DFT results

InGaSb2 (No. 26) by LDA => cell volume per atom 31 Å3/atom
Au2AgAl (No. 166) by BEEF-vdW => density of states within about 0.2 eV of the Fermi energy 0.252 states/eV per atom, average band velocity magnitude at EF 8.867 10⁵ m/s
Cs2CaMgP2 (No. 115) by r2SCAN (remark: doubtful) => directionally averaged hole effective mass (harmonic mean) 1.857 mₑ
Hf3VP4 (No. 156) by r2SCAN => formation energy per atom -1.3 eV/atom
Cr5Te (No. 65), at 8 GPa by PBEsol => lattice constant a 4.040 angstrom, b-axis lattice constant 12.19 angstrom, c-axis length 2.963 angstrom, D_calc 8.822 g/cm^3, mean nearest-neighbor separation 2.420 angstrom, mean distance d_avg of the 12 nearest atoms from the Cr site 2.620 angstrom
3R-silver indium oxide, -1% uniaxial strain along [11-20] by DSH => calculated VBM–CBM gap 2.3 eV; vs experiment: unstrained AgInO2 (3-layer polytype, R-3m): band gap = 2.05 eV (powder, diffuse reflectance)
YAuZnIn (No. 216) by SCAN+rVV10 => density of states within about 0.2 eV of the Fermi energy 0.284 states/eV per atom, average band velocity magnitude at EF 10.28 10⁵ m/s
Na3Ag3Sb2 (No. 166) by MS2 => calculated VBM–CBM gap 0.2 eV